Calculated properties

r²SCAN run on Mg2AlSbN4 (Pmn21), -1.5% uniaxial strain along [001] finished: calculated band gap = 2.29 eV
r2SCAN+rVV10 run on Cd3 Fe1 Ir4 (P4/mmm) finished: formation enthalpy = 0.22 eV per atom
HSE06+D3 run on C₆H₁₂N₂O₈ (P1̄), at a pressure of 4 GPa finished: cell length a = 5.687 Å, unit-cell edge length b = 5.950 Å, lattice constant c = 7.008 Å, mass density = 1.908 g/cm³, average nearest-neighbor distance = 1.120 Å, shortest O–neighbor distance in the first coordination shell = 1.000 Å [expt.: C6H12N2O8 (P-1): a = 6.149, b = 6.198, c = 7.364 Å (single crystal, 120 K, single-crystal X-ray diffraction, on the paper's own axes)]
HSE06 run on Ba1 F6 Rb1 Rh1 (F4̄3m) finished: calculated band gap = 4.71 eV
PBEsol run on Mg1 S3 Se2 Zn4 (I4̄m2) finished: conduction-band effective mass = 0.15 mₑ
rVV10 run on C16H11BrO (P1) finished: hole effective mass (harmonic mean over directions) = 2.474 mₑ
r²SCAN run on Ge3 Pd4 Si1 (Pmm2) finished: calculated band gap = 0.00 eV
PET-OMAD-S (machine-learned potential) run on Ge1 Zr1 (P6₃/mmc), wurtzite starting geometry finished: formation enthalpy = -0.32 eV per atom
r2SCANh run on Mg2 O4 Si1 (P3̄m1), -1.6% isotropic strain within the (0001) plane finished: calculated Eg (direct) = 6.665 eV [expt.: unstrained Mg2 O4 Si1 (forsterite, Pnma): band gap = 8.8 eV]
SevenNet-0 (machine-learned potential) run on Al5 Ni3 (Cmmm) finished: B0 = 142 GPa
MACE-MPA-0 (machine-learned potential) run on Au1 Cr1 Rh1 (P4/nmm) (remark: not the ground state) finished: C44 = 49.27 GPa, ν (Hill average) = 0.345, aggregate compressional wave velocity VP = 4.118 km s⁻¹, polycrystalline transverse sound velocity = 2.001 km s⁻¹, Debye temperature from elastic wave velocities = 268.5 K
r²SCAN run on Th3P4-type La₃S₄ finished: density of states within about 0.4 eV of the Fermi energy = 0.642 states/eV per atom